DFT results

- TaNi2Si2 [I4/mmm]: r2SCAN meta-GGA bulk modulus 219 GPa
- Ge4SSeTe2 [R3m]: PET-OMat-S (machine-learned potential) V/N 25 Å³/atom
- YAgNiGe2 [I-4m2]: PET-OMat-S (machine-learned potential) bulk modulus 102 GPa
- ordered Mg0.25Cd0.75O [Cmmm]: HSE06 hybrid DFT ΔH_f -1.4 eV per atom
- Sc2CoRu2Ir [C2/m]: r2SCAN meta-GGA mean separation ⟨d⟩ between ruthenium and its 6 closest neighbors 2.551 Å, mean separation ⟨d⟩ between cobalt and its 6 closest neighbors 2.511 Å
- Al7P2AsSb4 [R3m]: r2SCAN meta-GGA calculated E_gap 0.8 eV
- ordered Mg0.5Zn0.5O [P4/nmm], -3% biaxial strain in the (001) plane, other dimensions held: HSE06 hybrid DFT calculated E_gap 4.1 eV; vs observed: Mg0.5Zn0.5O (alloy): band gap = 4.5 eV (film, metastable solid solution)
- GaAlPSb [P3m1]: DFT (PBEsol) VRH shear modulus G 36.79 GPa, E_Hill 93.12 GPa, elastic stiffness coefficient c11 122.0 GPa, elastic stiffness coefficient c12 43.93 GPa, elastic stiffness coefficient c13 31.04 GPa
- Pd5AgSe [P4/mmm]: DFT (PBEsol) V/N 16 Å³/atom
- Ta2VSi6 [C222]: DFT (PBEsol) (remark: without LO-TO splitting) highest phonon wavenumber at q = 0 (without LO–TO splitting) 431 cm^-1
- ZrTiS3Se [Cm]: rVV10 V/N 22 Å³/atom
- TiCr2 [Fd-3m]: DFT-LDA V/N 13 Å³/atom; vs observed: TiCr2 (P63/mmc): volume = 14.05 Å³/atom (diffraction)
- La2NiZn [Amm2], -1.5% biaxial strain in the (001) plane: r2SCAN meta-GGA (remark: without LO-TO splitting) highest phonon wavenumber at q = 0 (without LO–TO splitting) 180 cm^-1
- Cu2MgGeSSe3 [Cm], at 2 GPa: PET-OMat-S (machine-learned potential) V/N 22 Å³/atom
- CaZn5Te6 [P3m1]: r2SCANh calculated E_gap 2.2 eV
- CaAg2GeSi [I4mm]: BLYP V/N 22 Å³/atom